DFT results

Task: estimate the r2SCAN+rVV10 with HSE06 band edges result for Pnma NiSi(111) on Fm-3m PbSe(100) (remark: this method failed a lab check: a barrier's change between two metals on one substrate).
Answer: hole barrier height 0.420 eV

Q: What does r2SCAN+rVV10 with HSE06 band edges give for Pm-3m HoMg(100) on top of Pmc21 AlGaN2(010) [wurtzite (10-10)], lattice match 4 (remark: this method failed a lab check: a barrier's change between two metals on one substrate; 4f levels left out)?
A: The electron barrier height is 1.84 eV and the hole barrier height is 2.55 eV.

Task: estimate the r2SCAN+rVV10 result for zinc-blende AlAs.
Answer: volume 22.7 Å3/atom
Measurements on it find a volume of 22.67 Å³/atom (diffraction).

Q: What does r2SCAN+rVV10 give for P63/mmc Hf(10-11)/P63/mmc Be(10-10), lattice match 2?
A: The work of interfacial separation is 3.77 J/m², the closest atomic contact across the interface is 2.42 angstrom and the contact potential difference is -0.539 eV.

Q: What does r2SCAN+rVV10 give for P-4m2 AlInAs2(100) [zincblende (110)] on C2/m Ga2O3(100), fit 2?
A: The work of interfacial separation is 0.650 J/m², the closest atomic contact across the interface is 1.82 angstrom and the interfacial dipole is 0.556 eV.

Q: What does r2SCAN+rVV10 give for P4/nmm SnO(001)/I41/amd TiO2(112)?
A: The work of interfacial separation is 0.475 J/m², the closest atomic contact across the interface is 2.84 angstrom and the interfacial dipole is -1.12 eV.

Task: estimate the r2SCAN+rVV10 with HSE06 band edges result for the P63/mmc BaNiO3(10-10)/F-43m BeS(110) interface.
Answer: valence band offset (BaNiO3 relative to BeS) -0.239 eV and conduction band offset (BaNiO3 relative to BeS) -1.12 eV

Task: estimate the r2SCAN+rVV10 with HSE06 band edges result for Im-3m K(110) on top of P63/mmc MgMoN2(10-12) (remark: this method failed a lab check: a barrier's change between two metals on one substrate).
Answer: electron barrier height 1.17 eV and hole barrier height 0.114 eV

Task: estimate the r2SCAN+rVV10 result for C2/c SrGeO3(100)/P4/nmm BiOF(001), lattice match 2.
Answer: work of interfacial separation 0.542 J/m², closest atomic contact across the interface 2.37 angstrom and interfacial dipole -1.01 eV

Q: What does r2SCAN+rVV10 give for C2 Ni5Ge3(100)/Fm-3m Cu(111)?
A: The work of interfacial separation is 3.13 J/m², the closest atomic contact across the interface is 2.26 angstrom and the contact potential difference is -0.0890 eV.

Q: What does r2SCAN+rVV10 give for Cmcm Y3Ge4(001)/Pnma Sr2Sn(001) (remark: this method failed a lab check: work of separation)?
A: The work of interfacial separation is 1.28 J/m².

Task: estimate the r2SCAN+rVV10 with HSE06 band edges result for TiAl(101) on top of LaScO3(100).
Answer: electron barrier height 1.43 eV

Task: estimate the r²SCAN result for AuAs2 (C2/c).
Answer: heat of formation -0.04 eV per atom

Task: estimate the r2SCAN+rVV10 result for P-31c Ti6O(10-10) on Fm-3m K2S(111), fit 2 (remark: this method failed a lab check: work of separation).
Answer: work of interfacial separation 1.03 J/m²

Q: What does r2SCAN+rVV10 give for Fm-3m CaS(100)/P4mm BaTiO3(100)?
A: The work of interfacial separation is 1.78 J/m², the closest atomic contact across the interface is 2.43 angstrom and the interfacial dipole is -0.266 eV.

Task: estimate the r2SCAN+rVV10 with HSE06 band edges result for P-3m1 Sb2Te(0001) on top of P63/m Sr3GaN3(0001) (remark: this method failed a lab check: a barrier's change between two metals on one substrate).
Answer: electron barrier height 0.743 eV and hole barrier height 0.678 eV